{"formula": "K4ZnSb2", "sg": "R-3m", "case": "+2% biaxial strain in the (10-10) plane", "xc": "HSE", "computed band gap [eV]": 1.36}
{"formula": "Na₂SiSeO₆", "sg": "R3", "xc": "r²SCAN", "D_calc [g/cc]": 3.935, "average distance from each atom to its closest neighbor [Å]": 1.880, "cell parameter a [Å]": 4.796, "lattice constant c [Å]": 15.82, "average nearest-neighbor distance at the 6-coordinate Se site [Å]": 1.809}
{"formula": "CaN₆", "sg": "Fddd", "xc": "HSE", "computed band gap [eV]": 4.81}
{"formula": "RbTaSI4", "sg": "C2", "xc": "rVV10", "bulk modulus K [GPa]": 17}
{"formula": "TiNiCuAl", "sg": "F-43m", "case": "+1% biaxial strain in the (001) plane", "xc": "EAM (force field)", "V/N [A^3/atom]": 14.2}
{"formula": "YSc₄InN₆", "sg": "P-3m1", "xc": "GGA-PBEsol", "V/N [A^3/atom]": 11.9}
{"formula": "VSeBr", "sg": "P2₁/m", "xc": "DFT-LDA", "largest local magnetic moment (spin contribution) [Bohr magnetons]": 1.720}
{"formula": "RbCd₄P₂As", "sg": "P4/mmm", "xc": "sX-LDA", "electron band mass [m₀]": 0.08}
{"formula": "Na₂Fe₂OSe₂", "sg": "I4/mmm", "xc": "GGA-PBEsol", "DOS near EF (about ±0.2 eV) [states/eV per atom]": 0.641, "degree of spin polarisation around EF [%]": -39.56, "VRH shear modulus G [GPa]": 27.44, "aggregate Young's modulus Y (VRH) [GPa]": 69.02, "c11 [GPa]": 99.67, "c12 [GPa]": 39.46}
{"formula": "CaMgS₂", "sg": "P4/mmm", "xc": "GGA-PBEsol", "formation energy per atom [eV per atom]": -1.79}
{"formula": "ZnCdO₂", "sg": "P4/mmm", "xc": "r²SCAN", "remark": "without LO-TO splitting", "highest Γ-point phonon frequency [cm⁻¹]": 492}
{"formula": "GaAl₂As₃", "sg": "I-4m2", "xc": "HSE", "computed minimum direct band gap [eV]": 2.127}
{"formula": "BaCd₂O₃", "sg": "Immm", "xc": "GGA-PBEsol", "VRH shear modulus G [GPa]": 36.76, "aggregate Young's modulus Y (VRH) [GPa]": 98.97, "Poisson's ratio νH in the Hill approximation": 0.346, "longitudinal wave speed cL in a polycrystal [km/s]": 4.596, "polycrystalline transverse sound velocity [km/s]": 2.230}
{"formula": "Sc₃PdGa₅", "sg": "P-62m", "xc": "PET-OMat-S (machine-learned potential)", "bulk modulus K [GPa]": 92}
{"formula": "W2Si", "sg": "I4/mcm", "xc": "SevenNet-l3i5 (machine-learned potential)", "lowest zone-centre optic mode frequency (negative when imaginary) [cm⁻¹]": 99.28}
{"formula": "YPt₂Sn", "sg": "Fm-3m", "xc": "HSE", "remark": "without LO-TO splitting", "highest Γ-point phonon frequency [cm⁻¹]": 177}
{"formula": "MgYAuGa", "sg": "F-43m", "xc": "rSCAN", "remark": "doubtful", "DOS near EF (about ±0.2 eV) [states/eV per atom]": 0.320, "mean magnitude of the group velocity on the Fermi surface [10⁵ m/s]": 8.806}
{"formula": "NbMo₂Se₂Te₄", "sg": "P3m1", "case": "1.5 GPa", "xc": "r²SCAN+rVV10", "cell parameter a [Å]": 3.491, "lattice constant c [Å]": 20.65, "D_calc [g/cc]": 7.262, "average distance from each atom to its closest neighbor [Å]": 2.672, "shortest Mo–X distance (X in the first shell) [Å]": 2.703, "maximum first-shell bond length around molybdenum [Å]": 2.711}
{"formula": "rock salt SrO", "xc": "GGA-PBEsol", "V/N [A^3/atom]": 16.8, "experimental value": "volume = 14.99 Å³/atom (diffraction)"}
{"formula": "Sr₂ScNbO₆", "sg": "Fm-3m", "xc": "MACE-MPA-0+D3(BJ) (machine-learned potential)", "remark": "without LO-TO splitting", "highest Γ-point phonon frequency [cm⁻¹]": 830}
{"formula": "Zr₃NbPd₂", "sg": "P4/mmm", "xc": "r²SCAN-L", "DOS near EF (about ±0.2 eV) [states/eV per atom]": 1.183}
{"formula": "LiAlSe₂", "sg": "I4/mcm", "xc": "mTASK", "electron band mass [m₀]": 0.47}
{"formula": "MgY₂Se₄", "sg": "R-3m", "xc": "HSE06+D3(BJ)", "computed minimum direct band gap [eV]": 2.655}
{"formula": "ZnBi₂F₈", "sg": "C2/m", "xc": "HSE", "cell parameter a [Å]": 9.918, "b lattice parameter [Å]": 7.307, "lattice constant c [Å]": 4.816, "D_calc [g/cc]": 6.462, "average distance from each atom to its closest neighbor [Å]": 2.082, "β (conventional cell) [°]": 110.7}